[PET-MAD-S 1.6 (machine-learned potential)] Cu3BiS4 (I-42m): heat of formation = -0.30 eV per atom
[DFT (r2SCAN)] SrAgPdGe2 (I-4m2): heat of formation = -0.52 eV per atom
[rigid-ion Morse (force field)] t-zirconium(IV) oxide (remark: doubtful): volume per atom = 11.0 A^3/atom; vs lab value: volume 11.13 Å³/atom (diffraction)
[DFT (r2SCAN)] Zr2RuSi2 (Immm), uniaxial [001] strain of -0.5%: lowest optical-branch frequency at the BZ center (negative for an imaginary mode) = 151.4 cm-1
[DFT (r2SCAN)] Rb2Ag2SeTe (P-6m2), -1% (10-10) biaxial strain (remark: without LO-TO splitting): top zone-centre optical mode = 158 cm-1
[hybrid DFT (HSE06)] CaCuAsN (P4/nmm): stiffness matrix element C33 = 219.8 GPa, stiffness matrix element C44 = 54.08 GPa, Poisson's ratio from the Hill-averaged bulk and shear moduli = 0.281, aggregate compressional wave velocity V_P = 5.507 km s⁻¹, shear sound speed (polycrystalline) = 3.040 km s⁻¹, Debye temperature from elastic constants = 402.2 K
[DFT-LDA] Sc2HfCu (P4/mmm): heat of formation = -0.11 eV per atom
[r2SCAN0] GaAsSSe3 (P1), on the lattice of InAsSSe3: theoretical VBM–CBM gap = 3.16 eV
[rSCAN] Ca2Zn3 (P-3m1) (remark: doubtful: it includes the strain energy of another functional's geometry): heat of formation = -0.19 eV per atom
[DFT (PBEsol)] Nb2TaIr (P42/mmc): volume per atom = 16.7 A^3/atom
[DFT (r2SCAN)] RbLuIn2I6 (R3): m_h* (harmonic average over directions) = 0.847 m_e, isotropic shear modulus μ (Hill approximation) = 1.78 GPa, Young's modulus E in the Hill approximation = 5.06 GPa, stiffness matrix element C11 = 14.94 GPa, stiffness matrix element C12 = 13.03 GPa
[hybrid DFT (HSE06)] TiSi4C5 (P3m1): theoretical direct gap E_g,dir = 2.332 eV